First-principles data

Q: What does HSE06@PBE give for an ultrathin sheet of SnSSe?
A: The calculated E_gap is 1.49 eV.

Q: What does DFT (PBE) give for ordered Ge₀.₅Sn₀.₅VC (P3m1, #156)?
A: The average volume per atom is 15.8 A^3/atom.

Q: What does DFT (PBEsol) give for Zr₂TiC (P6₃/mmc, #194) (+1.6% biaxial strain in the (0001) plane)?
A: The electronic density of states near the Fermi level (within about 0.2 eV) is 0.633 states/eV per atom, the energy difference ΔE with respect to the unstrained lattice is 7.755 meV per atom and the mean in-plane normal stress in the tension-positive convention is 4.622 GPa.

Task: estimate the MS2 result for Cu3Au-type Pt₃Mn (remark: doubtful).
Answer: mean Fermi velocity ⟨vF⟩ 4.354 10⁵ m/s

Experimentally, unstrained SrC2N2S2 (C2/c) has a volume of 19.12 Å³/atom (diffraction).
Q: What does DFT (PBEsol) give for SrC2N2S2 (C2/c) (-1.6% uniaxial strain along [010])?
A: The average volume per atom is 18.5 A^3/atom.

Task: estimate the RPBE result for ordered Sn₀.₃₇₅Ge₀.₆₂₅ (Pm, #6) (+1% biaxial strain in the (001) plane).
Answer: average volume per atom 30.2 A^3/atom

Q: What does RPBE give for an ultrathin sheet of MoS₂ (+1% uniaxial strain along a shortest lattice vector)?
A: The ionisation energy is 5.81 eV.

As measured, unstrained Fe0.5Ni0.5 (alloy, Fm-3m) has an ordered moment of 2.54 μB (single crystal, for Fe, 300 K, disordered, neutron scattering).
Task: estimate the DFT-LDA result for NiFe (P6̄m2, #187) (-1.6% uniaxial strain along [1-100]).
Answer: electronic density of states near the Fermi level (within about 0.2 eV) 1.045 states/eV per atom, mean Fermi velocity ⟨vF⟩ 3.030 10⁵ m/s, spin polarization near EF -30.08 % and maximum local spin moment 2.232 μB

Task: estimate the r2SCAN meta-GGA result for HfVO₄ (P2₁, #4) (remark: doubtful: it includes the strain energy of another functional's geometry).
Answer: formation enthalpy -3.16 eV atom⁻¹

Task: estimate the DFT (PBE) result for TlAlH₄ (P4/mmm, #123).
Answer: formation enthalpy 0.13 eV atom⁻¹

Q: What does GW (G0W0@PBE) give for MgBe₂N₂ (P3̄m1, #164)?
A: The calculated E_gap is 5.69 eV.

Task: estimate the GLLB-SC result for ordered Sn₀.₇₅Ge₀.₂₅O (C2/m, #12) (at 4.5 GPa).
Answer: me* 0.33 m_e

As measured, LaMnO3 (R-3c) has a = 5.531, c = 13.363 Å (diffraction) and a density of 6.785 g/cm³ (trigonal R-3c, polycrystal, XRD Rietveld).
Task: estimate the DFT (PBE) result for rhombohedral LaMnO₃.
Answer: cell parameter a 5.605 Å, lattice parameter c 13.44 Å, calculated density 6.592 g/cc and mean NN distance 2.088 Å

Task: estimate the PET-OMat-S (machine-learned potential) result for CrMnS4 (Cmmm) (remark: not the ground state).
Answer: lowest zone-centre optic mode frequency (negative when imaginary) -160.4 cm⁻¹

Q: What does r2SCAN meta-GGA give for InGa₃Al₂N₆ (Pm, #6) (-1% uniaxial strain along [010])?
A: The me* is 0.20 m_e.

Q: What does SevenNet-0 (machine-learned potential) give for Au₅AgSn₆ (P3̄m1, #164)?
A: The average volume per atom is 23.9 A^3/atom.

Q: What does DFT (PBE) give for ordered Sn₀.₅Ge₀.₂₅Si₀.₂₅ (Pm, #6) (-3% uniaxial strain along [001])?
A: The maximum first-shell bond length around germanium is 2.726 Å and the average transverse strain is 0.608 %.

Task: estimate the DFT (PBE) result for Co4N (Pm-3m) (+2.25% shear strain between [001] and [110]).
Answer: net magnetic moment μ 1.27 Bohr magnetons per atom

Q: What does GW (G0W0@PBE) give for Li2GeMoO6 (R-3)?
A: The calculated Eg (direct) is 3.794 eV.

Q: What does LAK give for WMo2N3 (C2/m)?
A: The calculated E_gap is 0.00 eV.

Q: What does rev-vdW-DF2 give for SrMgI₄ (R3̄m, #166)?
A: The calculated E_gap is 1.70 eV.

Task: estimate the GFN1-xTB (tight binding) result for ordered Ga₀.₇₅Al₀.₂₅As (I4̄2m, #121).
Answer: average volume per atom 23.4 A^3/atom

Q: What does GW (G0W0@PBE) give for InBN₂ (P3m1, #156)?
A: The calculated E_gap is 1.63 eV.

Measurements on Cu (Fm-3m) find a volume of 11.49 Å³/atom (180 K, diffraction).
Q: What does DFT (PBEsol) give for Cu (R3̄m, #166)?
A: The average volume per atom is 11.4 A^3/atom.